strontium tungsten oxide SrWO4 (Cmc21) by DFT-r2SCAN → ρ 6.89 g/cm3, energy above the lowest-energy combination of other phases 99 meV per atom, cohesive energy 6.31 eV per atom; vs experiment: SrWO4 (tetragonal, I41/a): density = 6.372 g/cm³ (X-ray)
yttrium oxide Y5O4 (P63/mmc) by DFT-r2SCAN → magnetic moment per atom 0.0 μB/atom
Ca3CdO4 (I4/mmm) by DFT-HSE06 → volume 14 Å3/atom
aluminum bismuth antimonide Al4BiSb3 (I-42m) by DFT-r2SCAN → G 31 GPa, Young's modulus of elasticity 78 GPa
Ta9In3N4 (P63/mcm) by DFT-r2SCAN → ρ 13.75 g/cm3, cohesive energy 6.86 eV per atom, DOS(E_F) 0.26 per eV per atom
ordered BaMg0.5Zn0.5Pt (P-4m2) by DFT-r2SCAN → bulk modulus 37 GPa
magnesium titanium selenide Mg2Ti3Se8 (P213) by DFT-r2SCAN → magnetic moment per atom 0.0 μB/atom
intermetallic Ca2Cu2Ga (Immm) by DFT-r2SCAN → formation energy per atom -0.3 eV per atom
lanthanum iodide LaI (P-6m2) by DFT-r2SCAN → bulk modulus 43 GPa
FeAlO3 (R-3) by r2SCAN+U → G 118 GPa, Young's modulus of elasticity 303 GPa
bismuth selenide Bi3Se4 (R-3m) by rev-vdW-DF2 → volume 29 Å3/atom; vs experiment: volume = 29.67 Å³/atom (diffraction)
Mo5N6 (P63/mcm) by DFT-r2SCAN → ρ 8.16 g/cm3, cohesive energy 5.64 eV per atom, DOS(E_F) 0.05 per eV per atom
BaAl2ON2 (Pca21) by r2SCAN+rVV10 → formation energy per atom -1.9 eV per atom
LiPt3Cu (P3m1) by DFT-r2SCAN → G 71 GPa, Young's modulus of elasticity 188 GPa
ordered SrSn0.5Si0.5As2 (C2/c) by DFT-r2SCAN → formation energy per atom -0.7 eV per atom
barium scandium aluminum nitride BaSc12Al6N9 (P-31m) by DFT-r2SCAN → bulk modulus 75 GPa
triclinic NbS3, neutral V_Nb defect, Nb-rich by r2SCAN+rVV10 → defect formation energy 4.8 eV
lead titanium oxide Pb3Ti2O7 (Pmm2) by r2SCAN+rVV10 → ρ 8.22 g/cm3, energy above the lowest-energy combination of other phases 7 meV per atom, cohesive energy 5.63 eV per atom
Ba2CuHfPO3 (P4/nmm) by r2SCAN+rVV10 → volume 17 Å3/atom
ScAl3SiC4 (P3m1) by DFT-r2SCAN → ρ 3.30 g/cm3, energy above the lowest-energy combination of other phases 62 meV per atom, cohesive energy 5.93 eV per atom
intermetallic LaY2Pt9 (R-3m) by DFT-r2SCAN → volume 19 Å3/atom
PbSeO4 (I41/amd), (310) slab by r2SCAN+rVV10 → surface formation energy 0.4 J m-2
rubidium calcium fluoride RbCaF3 (Pm-3m) by DFT-r2SCAN → self-trapped hole (STH) binding energy 1.91 eV, separation between the STH level and the top of the valence band 4.93 eV, activation energy for hole hopping 0.22 eV
Nb2N3 (Pnma) by DFT-r2SCAN → G 150 GPa, Young's modulus of elasticity 390 GPa
Rb4Fe16GeTe19 (C2), (001) surface, slab: large by RPBE → RPBE E_ad(COOH) -0.53 eV, RPBE E_ad(HCOO) -1.13 eV, RPBE adsorption energy difference (COOH minus HCOO) 0.59 eV
wurtzite InN, (10-10) slab by DFT-r2SCAN → surface formation energy 1.4 J m-2
W4CuSi7 (P4mm) by DFT-r2SCAN → formation energy per atom -0.2 eV per atom
magnesium zinc tin oxide MgZnSnO4 (Imma) by DFT-r2SCAN → bulk modulus 155 GPa
GeNb4Se8 (P63mc) by r2SCAN+rVV10 → volume 23 Å3/atom
ordered MgSn0.5Si0.5P2 (Pc) by r2SCAN+rVV10 → G 32 GPa, Young's modulus of elasticity 84 GPa
calcium tin telluride Ca2SnTe3 (I4/mmm), (110) slab by DFT-r2SCAN → surface formation energy 0.3 J m-2
alpha-AlF3 by DFT-r2SCAN → ρ 3.25 g/cm3, cohesive energy 5.43 eV per atom; vs experiment: density = 3.1 g/cm³ (trigonal), cohesive energy = 2067.5 kJ/mol (298.15 K, enthalpy of atomisation at 298 K)